Sr₂GeO₂S₂ (No. 12) was studied in r2SCAN, where its cell volume per atom equals 18 Å³ per atom. Within vdW-DF-cx, Co₂MgF₆ (No. 162) is found to have a magnetic moment of 0.7 Bohr magnetons per atom. Rb2SrSn2S4 (C2/m) (-1% biaxial strain in the (001) plane) was studied in r2SCAN+rVV10, where its computed band gap equals 1.0 eV. Within SCAN, Hf₂GeSiO₈ (No. 82) (+1.5% (001) biaxial strain) is found to have an electron band mass of 1.43 m_e. indium(III) selenide (No. 166) (P = 2 GPa) was studied in PBEsol, where its cell volume per atom equals 23 Å³ per atom. Experiment gives In2Se3 (R-3m) at ambient pressure a volume of 27.85 Å³/atom (diffraction). Within r2SCAN, In2AlNAs2 (P-3m1) is found to have a ΔE_f of 0.0 eV/atom. Within r2SCAN, HfSnO₄ (No. 9) is found to have a cell volume per atom of 29 Å³ per atom. Within HSE06, V3PdN (Pm-3m) (remark: without LO-TO splitting) is found to have a highest optical phonon frequency at Γ of 745 cm-1.